First-principles data

[MACE-MPA-0 (machine-learned potential)] HfZr2VN4 in P4mm, #99: ΔE_f = -1.55 eV atom⁻¹
[DFT (LDA)] rock-salt NaBr in Fm-3m, #225, at 8 GPa: calculated minimum vertical band gap = 4.412 eV [experiment: NaBr (NaCl structure, Fm-3m) at ambient pressure: band gap 7.5 eV (approximate value)]
[DFT-PBEsol] PbZrO3 in Amm2, -0.8% biaxial strain in the (010) plane: volume per atom = 14.3 A^3/atom [experiment: unstrained PbZrO3 (Amm2): volume 14.36 Å³/atom (diffraction)]
[MACE-MPA-0 (machine-learned potential)] Ta2W3Ge2Si8 in Fmm2, #42, +1% biaxial strain in the (001) plane: elastic strain energy = 4.151 meV per atom, average in-plane stress (tensile positive) = 4.590 GPa
[SCC-DFTB (tight binding)] 4H diamond (C) in P63/mmc, #194, +1.6% uniaxial strain along [0001]: elastic strain energy = 6.114 meV per atom, σ (uniaxial, tension positive) = 21.14 GPa
[DFT-PBE] HfZrTi2O8 in C222, #21, +4.5% biaxial strain in the (001) plane: calculated electronic band gap = 2.18 eV
[PBE+U] TlVGe2O6 in C2/c, #15: volume per atom = 13.6 A^3/atom
[DFT-PBEsol] NbReP in Pnma, #62: density of electronic states g(E) within roughly 0.4 eV on either side of the Fermi level = 0.719 states/eV per atom
[GLLB-SC] tetragonal HfO2, -3.6% biaxial strain in the (100) plane, other dimensions held: effective mass of electrons = 0.88 m_0
[DFT-PBEsol] MgZnO2 in Pmn21, #31, -2% biaxial strain in the (001) plane: volume per atom = 11.6 A^3/atom
[DFT-PBE] fresnoite-type Sr2TiSi2O8: lattice parameter along the a axis = 8.514 Å, unit-cell parameter c = 5.108 Å, ρ_calc = 3.654 g/cm^3, ⟨d_NN⟩ = 1.797 Å [experiment: a = 8.32, c = 5.024 Å (293 K, diffraction)]
[RPBE] Sn2Ta2TiSe10 in P3m1, #156: density of electronic states g(E) within roughly 0.4 eV on either side of the Fermi level = 0.327 states/eV per atom
[DFT-PBE] ScSbO4 in Cmmm: largest O–ligand distance in the first coordination shell = 2.180 Å
[PBE+D3(BJ)] Mo2SSe2Te in P3m1, #156, +1.6% biaxial strain in the (0001) plane, other dimensions held (remark: without LO-TO splitting): top zone-centre optical mode = 416 cm⁻¹
[hybrid DFT (HSE06)] cubic perovskite KZnF3 in Pm-3m, #221, -2.4% uniaxial strain along [001] (remark: doubtful: the step to a band edge, which was taken from another method's bands, may not hold here): calculated electronic band gap = 5.97 eV
[PET-OMat-S (machine-learned potential)] CuRuRhNi in F-43m, #216: volume per atom = 12.9 A^3/atom
[CHGNet 0.3.0 (machine-learned potential)] Mn3Co6Ga2Sn in P-3m1: volume per atom = 12.3 A^3/atom
[DFT-PBE] Au3Bi3In2Sn in P3m1, #156, +3% biaxial strain in the (0001) plane: density of electronic states g(E) within roughly 0.2 eV on either side of the Fermi level = 0.470 states/eV per atom, average in-plane stress (tensile positive) = 1.527 GPa
[DFT-PBEsol] WS3 in Pm-3m, #221, -1.2% biaxial strain in the (111) plane (remark: without LO-TO splitting): top zone-centre optical mode = 400 cm⁻¹
[DFT (r2SCAN)] ScBi2FeO6 in R3, #146, +2% biaxial strain in the (0001) plane (remark: not the ground state): net spin moment = 0.50 μ_B/atom
[PBE+D3(BJ)] InGaTe2 in R3m, #160: polycrystalline shear modulus in the Voigt-Reuss-Hill approximation = 14.89 GPa, aggregate Young's modulus Y (VRH) = 37.31 GPa, elastic stiffness constant C11 = 59.74 GPa, elastic stiffness constant C12 = 16.26 GPa, elastic stiffness constant C13 = 13.29 GPa, elastic stiffness constant C33 = 31.86 GPa
[DFT (r2SCAN)] Mg4GeSiO8 in P3m1, #156, -0.8% uniaxial strain along [0001]: volume per atom = 10.6 A^3/atom
[DFT-PBE] InBP2 in R3m, #160, +2.4% biaxial strain in the (0001) plane, other dimensions held: elastic strain energy = 10.15 meV per atom, average in-plane stress (tensile positive) = 3.601 GPa
[DFT-PBEsol] ZrTa2C3 in P21/m, #11, -1% uniaxial strain along [001]: volume per atom = 11.4 A^3/atom